{"formula": "Mn2CoN", "sg": "P-6m2", "xc": "BLYP", "theoretical band gap [eV]": 0.0}
{"formula": "Pb2CdS2Se", "sg": "Imm2", "case": "under +1.5% shear between [001] and [100]", "xc": "evGW0@r2SCAN", "theoretical band gap [eV]": 1.1}
{"formula": "Cs2HI", "sg": "P4/mbm", "case": "-0.5% isotropic strain within the (001) plane", "xc": "HSE06@PBE", "theoretical band gap [eV]": 3.8}
{"formula": "stannite-type Cu2HgSiTe4", "xc": "HSE06 hybrid DFT", "theoretical band gap [eV]": 0.9}
{"formula": "VB3", "sg": "R-3m", "xc": "MGGAC", "theoretical band gap [eV]": 0.0}
{"formula": "chalcopyrite MgSiP2", "case": "-1.5% axial strain in the [110] direction", "xc": "MS-B86bl", "theoretical band gap [eV]": 1.7, "measured": "unstrained MgSiP2 (chalcopyrite, I-42d): band gap = 2.03 eV"}
{"formula": "In2Si2O7", "sg": "C2/m", "xc": "DD-RSH-CAM", "theoretical band gap [eV]": 6.6}
{"formula": "ordered Ge0.4Si0.6", "sg": "Imma", "case": "+1% isotropic strain within the (010) plane", "xc": "DFT (PBEsol)", "theoretical band gap [eV]": 0.3}
{"formula": "InSbTe2", "sg": "Imma", "xc": "r2SCAN meta-GGA", "theoretical band gap [eV]": 0.0}
{"formula": "C7H6FN3O4S2", "sg": "P1", "case": "+1.2% biaxial strain in the (001) plane", "xc": "r2SCAN+D3(BJ)", "theoretical band gap [eV]": 3.8}
{"formula": "CrRu2Rh6", "sg": "C2/m", "case": "+2.4% isotropic strain within the (001) plane", "xc": "DFT (PBEsol)", "theoretical band gap [eV]": 0.0}
{"formula": "NbPtCu4", "sg": "F-43m", "case": "+3.6% isotropic strain within the (001) plane", "xc": "HSE06 hybrid DFT", "theoretical band gap [eV]": 0.0}
{"formula": "LiFeS2", "sg": "I4_1/amd", "xc": "r2SCAN meta-GGA", "theoretical band gap [eV]": 0.0}
{"formula": "HfSiGe2O8", "sg": "C2/m", "case": "C2/m order with 33% unlike pairs", "xc": "DFT (PBEsol)", "theoretical band gap [eV]": 1.5}
{"formula": "NbRe", "sg": "Cmmm", "xc": "mBEEF", "theoretical band gap [eV]": 0.0, "measured": "NbRe (phase not stated): band gap = 0 eV (a metal, no gap)"}
{"formula": "La2Pd2Tl", "sg": "P4/mbm", "xc": "DFT (PBEsol)", "theoretical band gap [eV]": 0.0}
{"formula": "Ti4O5", "sg": "I4/m", "case": "+3% axial strain along [001] at fixed cross-section", "xc": "HSE12s", "theoretical band gap [eV]": 0.0}
{"formula": "V2Ru4ZnSi", "sg": "P4/nmm", "case": "+4.5% isotropic strain within the (100) plane", "xc": "SG4", "theoretical band gap [eV]": 0.0}
{"formula": "Cs2NaYbCl6", "sg": "Fm-3m", "case": "-1.2% isotropic strain within the (001) plane", "xc": "HSE06 hybrid DFT", "remark": "4f levels left out", "theoretical band gap [eV]": 6.8, "measured": "Cs2NaYbCl6 (Fm-3m): optical gap = 4.12 eV (nanostructure, UV-vis absorption)"}
{"formula": "Ir7Al", "sg": "I4/mmm", "case": "on the lattice of Ni7Al", "xc": "HSE06 hybrid DFT", "theoretical band gap [eV]": 0.0}
{"formula": "Sr3RuFe2O9", "sg": "P-3m1", "case": "(11-20) plane strained biaxially by +1%, remaining dimensions unchanged", "xc": "DFT (PBEsol)", "theoretical band gap [eV]": 0.0}
{"formula": "NaAu3ZrSe2S2", "sg": "Cmm2", "case": "at the lattice parameters of NaAg3ZrSe2S2", "xc": "r2SCAN+SOC", "theoretical band gap [eV]": 0.2}
{"formula": "Fe2Pt3Co2", "sg": "C2/m", "xc": "HSE06 hybrid DFT", "remark": "doubtful: the cell isn't fully relaxed", "theoretical band gap [eV]": 0.0}
{"formula": "Ti2CrCoPt2Al2", "sg": "Pmmm", "case": "-0.75% uniaxial strain along [100]", "xc": "PBEsol+DMFT", "theoretical band gap [eV]": 0.0}